Simulation summary

When vacancy-ordered double perovskite Rb2PtCl6 (space group Fm-3m) is calculated with r2SCAN+SOC, the mean atomic volume is 27.7 A^3/atom. Experimentally, it has a volume of 26.82 Å³/atom (diffraction).
When PbZnSSe (space group P63mc) is calculated with DFT-PBE, the mean atomic volume is 26.5 A^3/atom.
When InGaAl10As12 (space group Amm2) is calculated with DFT (r2SCAN), the mean atomic volume is 23.3 A^3/atom.
When Ba8Bi2AsP (space group Amm2) is calculated with MACE-MPA-0 (machine-learned potential), the mean atomic volume is 41.5 A^3/atom.
We ran DFT-PBEsol on CsRbScTlCl6 (space group F-43m) and found that its mean atomic volume is 32.4 A^3/atom.
We ran r2SCAN+D3(BJ)-ATM on Zr4S5O3 (space group Pm) and found that its mean atomic volume is 18.5 A^3/atom.
When ordered Hf0.5Ti0.5Br4 (space group P2) is calculated with PET-MAD-S 1.6+D3(BJ) (machine-learned potential), the mean atomic volume is 30.9 A^3/atom.
When Fe3CoPtNi (space group Amm2) is calculated with DFT-PBE, the mean atomic volume is 12.3 A^3/atom.